Computed values

ZnAuRhNb in I-4m2; BEEF-vdW; formation energy: -0.19 eV/atom
GaCr in Pm-3m, +1.6% uniaxial deformation along [111]; GGA-PBEsol; mean atomic volume: 13.8 Å^3/atom; vs expt.: unstrained GaCr (R-3m): volume 13.78 Å³/atom (diffraction)
GeF4 in C2/c, +3% equibiaxial strain in (010); DD-r2SCANH; computed direct band gap: 13.30 eV
Zn2PdPt3Y2 in P3m1; rev-vdW-DF2; density of states within about 0.2 eV of the Fermi energy: 0.394 states/eV per atom
tetragonal TiCaO3 in I4/mcm, +2.4% axial strain along [100] at fixed cross-section; HSE (remark: doubtful); electron band mass: 0.80 m0
GaCoSc2Ge in C2/m, -4.5% axial strain along [100] at fixed cross-section; HSE; computed E_g: 0.00 eV
L12 Pt3Zr in Pm-3m; DFT-LDA; density of states within about 0.2 eV of the Fermi energy: 0.162 states/eV per atom
Zn3Pt4Ag in I4/mmm; GGA-PBEsol; mean atomic volume: 14.5 Å^3/atom